Relaxed structures from a DFT study of Pb on In's site in InP (F-43m)

They can include metastable forms and reference structures, such as a clean host or a free molecule. Learned potentials proposed many of the starting structures, and made any amorphous part.

A periodic cell (In26P27Pb, charge -1), relaxed in r2SCAN+rVV10 with forces of up to 0.22 eV/Å left:
54
Lattice="-8.8286 0 8.8286 0 8.8286 8.8286 -8.8286 8.8286 0" pbc="T T T"
Pb -8.353 8.321 0.471
P -7.422 7.421 4.343
P -4.472 4.474 4.357
P -10.362 10.35 4.377
In -2.986 3.018 5.841
In -5.949 5.961 5.814
In -8.882 8.883 5.843
P -7.373 4.464 7.319
P -10.329 7.388 7.33
P -4.46 7.369 7.334
P -7.396 10.324 7.334
P -13.278 10.352 7.296
P -10.341 13.304 7.319
In -5.878 3.034 8.789
In -8.854 5.916 8.804
In -3.034 5.884 8.823
In -5.92 8.849 8.807
In -11.813 8.883 8.776
In -2.825 11.648 8.83
In -8.873 11.822 8.786
P -13.311 7.42 10.235
P -7.428 13.348 10.228
P -10.337 4.463 10.285
P -7.369 7.357 10.29
P -10.323 10.324 10.264
P -4.481 10.344 10.283
P -13.247 13.224 10.317
P -16.096 10.539 10.384
P -10.583 16.105 10.438
In -11.842 5.961 11.71
In -8.85 8.849 11.739
In -5.966 11.873 11.692
In -8.865 3.029 11.777
In -5.9 5.882 11.762
In -3.071 8.875 11.795
In -14.694 8.952 11.79
In -11.774 11.774 11.796
In -8.962 14.707 11.804
P -10.322 7.368 13.2
P -7.375 10.344 13.178
P -16.172 13.221 13.244
P -13.25 16.155 13.236
P -13.156 10.273 13.33
P -10.28 13.151 13.333
In -8.835 5.885 14.63
In -5.86 8.878 14.587
In -14.69 11.772 14.714
In -11.776 14.69 14.708
In -11.651 8.84 14.836
In -8.831 11.65 14.831
P -16.037 16.101 15.903
P -13.148 13.146 16.204
P -10.063 10.069 16.423
In -14.674 14.701 17.525
